Calculated properties

With HSE06@PBE, we obtain for InGa2P3 [P3m1] a computed largest spacing between adjacent energy levels near the Fermi level of 1.780 eV and a computed energy separation between the highest filled and lowest empty states of 1.780 eV.
With PBE+D3(BJ), we obtain for an As_{Se} center (next to 3 Bi) in MnBi2Se2Te2 [P1] (1-in-8 replacement) (remark: doubtful: the moment doesn't fit the electron count, so bands are partly filled on this k-mesh) a computed largest spacing between adjacent energy levels near the Fermi level of 0.319 eV and a computed energy separation between the highest filled and lowest empty states of 0.000 eV.
With optB88-vdW, we obtain for RbYS2 [R-3m] a computed largest spacing between adjacent energy levels near the Fermi level of 2.254 eV and a computed energy separation between the highest filled and lowest empty states of 2.254 eV. When RbYS2 (R-3m) is measured, the band gap is 4.04 eV (doped, band edge in photoluminescence excitation).
Calculations on Pb2HfZrO6 [R3m] with HSE06@PBE yield a computed largest spacing between adjacent energy levels near the Fermi level of 4.124 eV and a computed energy separation between the highest filled and lowest empty states of 4.124 eV.
Calculations on Sn substituting for Sb in K5CuSb2 [R-3m] (under +1.2% of biaxial strain in the (0001) plane (on the ordered crystal's own axes), 1 in 8) with PBEsol yield a computed largest spacing between adjacent energy levels near the Fermi level of 0.434 eV and a computed energy separation between the highest filled and lowest empty states of 0.000 eV.
Calculations on K2S [Fm-3m] with r²SCAN yield a computed largest spacing between adjacent energy levels near the Fermi level of 2.703 eV and a computed energy separation between the highest filled and lowest empty states of 2.703 eV.
Calculations on RbLi2H3 [P-3m1] with HSE06 yield a computed largest spacing between adjacent energy levels near the Fermi level of 3.409 eV and a computed energy separation between the highest filled and lowest empty states of 3.409 eV.
Calculations on a Ga_{Zn} center in MgZnSn2O6 [R3] (1-in-4 replacement) with PBE yield a computed largest spacing between adjacent energy levels near the Fermi level of 1.585 eV and a computed energy separation between the highest filled and lowest empty states of 0.000 eV.
Calculations on a neutral Al_{Sc} center in Sc2AlN3 [Immm] (30-atom simulation cell) with r²SCAN yield a computed largest spacing between adjacent energy levels near the Fermi level of 1.119 eV and a computed energy separation between the highest filled and lowest empty states of 1.119 eV.
With PBE0, we obtain for a Pb_{In} center (site 2 of 3) in In3Al2N5 [R3m] (1-in-12 replacement) a computed largest spacing between adjacent energy levels near the Fermi level of 0.723 eV and a computed energy separation between the highest filled and lowest empty states of 0.000 eV. As measured, Al0.40In0.60N (alloy, P63mc) has an optical gap of 2.3 eV (film, 298 K, apparent gap, high residual carrier concentration, optical transmittance).
Calculations on an atomically thin sheet of germanium(II) sulfide with HSE03 yield a computed largest spacing between adjacent energy levels near the Fermi level of 1.675 eV and a computed energy separation between the highest filled and lowest empty states of 1.675 eV.
With GFN1-xTB (tight binding), we obtain for a neutral V_{W} center (next to 6 S) in tungsten sulfide selenide [P-6m2] (36-atom simulation cell) a computed largest spacing between adjacent energy levels near the Fermi level of 0.743 eV and a computed energy separation between the highest filled and lowest empty states of 0.743 eV. Experiment gives WSeS (P3m1) an optical gap of 1.84 eV (film, 1 layer, photoluminescence band centre).